Simulation summary

According to revPBE, Hf₄NbN₅ (I4/mmm) has a calculated band gap of 0.00 eV.

According to PBE0@PBE, In₂Ga₃Al₃N₈ (Pm) (+0.5% biaxial strain parallel to (100)) has a calculated band gap of 3.31 eV.

According to GW (G0W0 from PBE), GaAlAs₂ (P3m1) has a calculated band gap of 1.29 eV.

At the r2SCAN0 level, MgZn₃O₄ (R3m) shows a calculated band gap of 3.84 eV. Experiment gives MgZn3O4 (alloy, P63mc) a band gap of 3.83 eV (film, optical absorption).